Simulation summary

Measurements on Ta3N5 (orthorhombic, Cmcm) find an ionisation energy of 6.2 eV (nanostructure, UPS). We ran PBE on anosovite-type tantalum(V) nitride(001) surface (15.5 Å thick) and found that its ionization potential (IP) is 4.80 eV.

When thortveitite-type yttrium disilicate(110) surface (10.8 Å thick) is calculated with PBE, the ionization potential (IP) is 6.30 eV.

When wurtzite aluminum phosphide(10-10) surface in P63mc, hexagonal (16.7 Å thick) is calculated with r2SCAN+D3(BJ), the ionization potential (IP) is 5.90 eV.

We ran WC on the (010) surface of SiGe2N4 in P21/m (6.0 Å film) and found that its ionization potential (IP) is 6.10 eV.

When diamond-cubic germanium(111) surface in Fd-3m, cubic (H-terminated 9.8 Å slab) is calculated with PBEsol, the ionization potential (IP) is 4.47 eV.

We ran r2SCAN on the (11-20) surface of Ga2NP in P3m1 (3.5 Å film) and found that its ionization potential (IP) is 5.69 eV.

We ran LDA on an isolated sheet of CdI2-type hafnium disulfide (2-layer stack) and found that its ionization potential (IP) is 6.50 eV.

When trigonal Ba1 C1 Cd2 Te1(11-20) surface in P3m1, trigonal (4.4 Å thick) is calculated with PBE, the ionization potential (IP) is 3.40 eV.